DFT results

Zr$_3$Au$_2$Zn$_4$, slab cut parallel to the (001) plane, ~14 Å slab cut parallel to {10-11} of the hexagonal parent structure, with Cu occupying the outermost Zn sites by HSE12s → calculated VBM–CBM gap 0.00 eV
TiGeO$_4$ in Cm, monoclinic, neutral interstitial titanium, 36-atom host supercell, chemical potentials taken from the elemental phases by r2SCAN+rVV10 → ΔE$_f$ -0.56 eV
Ga5As3Sb2 in I-4m2, neutral Ga-on-As antisite (site 1 of 2), 30-atom cell, from the pure elements by r2SCAN → ΔE$_f$ 2.02 eV
Y3Pt2Si3 in Cmcm, (110) surface, 7.8 Å film by MACE-MPA-0 (machine-learned potential) → surface energy 1.57 J m⁻²
Nb$_6$TeS in Pm-3, cubic by PBEsol+DMFT → calculated VBM–CBM gap 0.00 eV
CsRbY$_2$Se$_4$ in P-6m2, hexagonal, (11-20)-oriented surface, film 10.4 angstroms in thickness by mBEEF → calculated VBM–CBM gap 2.37 eV
BeHg$_4$Te$_5$ in Cm, monoclinic by PET-MAD-S 1.6 (machine-learned potential) (remark: without LO-TO splitting) → top zone-centre optical mode 421 cm⁻¹
ZrTaW$_2$C$_4$ in P2$_1$/m, monoclinic, (010)-oriented surface, film 7.8 angstroms in thickness by r2SCAN → vacuum work function 3.96 eV
InAlS$_2$ in C2/m, monoclinic, (110)-oriented surface, film 15.2 angstroms in thickness by PBEsol → calculated VBM–CBM gap 0.51 eV
Mg$_2$Cd$_3$S$_5$ in R-3m, rhombohedral, indium-on-cadmium substitution (site 2 of 2), substitution level 1/9 by AM05 (remark: doubtful: it includes the strain energy of another functional's geometry) → energy of substitution 0.20 eV
La2IrIn8 in P4/mmm, neutral In-on-La antisite, 33-atom cell by HSE12 → mean density of states in a window of roughly ±0.4 eV centred on E$_F$ 0.330 states/eV per atom
Sr$_4$As$_2$ClBr in P2/m, monoclinic by r2SCAN → B$_0$ 31 GPa
Zr$_6$C$_3$N$_2$ in C2/m, monoclinic, (110)-oriented surface, film 14.1 angstroms in thickness by SG4 → mean density of states in a window of roughly ±0.2 eV centred on E$_F$ 0.424 states/eV per atom
GdRu$_2$B$_2$ in Fddd, orthorhombic, (010)-oriented surface, film 4.4 angstroms in thickness by PBEsol → magnetic moment 1.41 μB/atom
GaVO$_4$ in Cmcm, orthorhombic, (110)-oriented surface, film 9.2 angstroms in thickness by SOGGA → IP 4.16 eV
Cd2HgSSe2 in P3m1, Te substituting for Se (next to 1 Cd and 3 Hg), 1 in 8 by PET-OMat-S (machine-learned potential) → energy of substitution 0.28 eV
MgGeO$_3$ ilmenite, manganese-on-magnesium substitution, substitution level 1/8 by PBEsol → energy of substitution 3.30 eV
Nb2VSi2 in P4/mbm, (101) surface, 12.4 Å film by r2SCAN+SOC → surface energy 2.60 J m⁻²
Hf$_5$NbC$_3$ in P31m, trigonal by PBEsol → formation enthalpy -0.65 eV/atom
LaLu$_3$Cr$_4$C$_2$Si$_4$ in Amm2, orthorhombic by PET-OMat-S (machine-learned potential) → atomic volume 16.2 Å3/atom
Ba2PtAuAl4, (010) film, about 8 Å thick (on the ordered crystal's own axes), with Sn for the outermost Al by HISS+SOC → calculated VBM–CBM gap 0.00 eV
RuIrCuAl in P4mm, tetragonal, (110)-oriented surface, film 10.1 angstroms in thickness by HISS+SOC → mean density of states in a window of roughly ±0.2 eV centred on E$_F$ 0.379 states/eV per atom
YSc3Si6Ge6 in Cm by PBEsol → B$_0$ 93 GPa
SrCu2O3 in Cmmm, Co substituting for Cu, 8.33% Co by PBEsol → mean density of states in a window of roughly ±0.4 eV centred on E$_F$ 0.377 states/eV per atom, spin polarization near E$_F$ -22.89 %, net spin magnetic moment per cell 2.037 μ_B, highest spin magnetic moment among all atomic sites 1.452 μ_B
Ti$_2$CF$_2$, neutral carbon-site vacancy in a sheet, periodic cell with 45 atoms by HSE06 → mean density of states in a window of roughly ±0.4 eV centred on E$_F$ 0.313 states/eV per atom
Pu in Fddd, orthorhombic, (010)-oriented surface, film 12.4 angstroms in thickness by optB86b-vdW → vacuum work function 3.42 eV
Mn6B2Si in Immm by HSE06 → mean density of states in a window of roughly ±0.4 eV centred on E$_F$ 0.575 states/eV per atom
Pd$_8$Ga$_2$Ge in Immm, orthorhombic, neutral gallium-on-palladium antisite defect (next to 2 Ga, 2 Ge and 8 Pd), periodic cell with 33 atoms by HSE12s → mean density of states in a window of roughly ±0.4 eV centred on E$_F$ 0.257 states/eV per atom
Mg$_2$GaSbN$_4$ in Pmn2$_1$, orthorhombic, sodium-on-magnesium substitution, substitution level 1/8 by HSE06 → calculated max. energy gap near E$_F$ 1.558 eV, calculated energy separation between the highest filled and lowest empty states 0.514 eV, net spin magnetic moment per cell 1 μ_B, highest spin magnetic moment among all atomic sites 0.420 μ_B
PbPo in Fm-3m by r2SCAN+rVV10 → atomic volume 36.2 Å3/atom; vs experimental value: volume = 35.77 Å³/atom (diffraction)
LaTi$_2$AlO$_6$ in Pmc2$_1$, orthorhombic, neutral oxygen-site vacancy (site 1 of 4), periodic cell with 40 atoms by LDA → mean density of states in a window of roughly ±0.4 eV centred on E$_F$ 0.504 states/eV per atom
Sr2Cu2ZnO2S2 in I4/mmm, (100) surface, 6.0 Å film by r2SCAN → E$_{vac}$ − E$_{CBM}$ 3.10 eV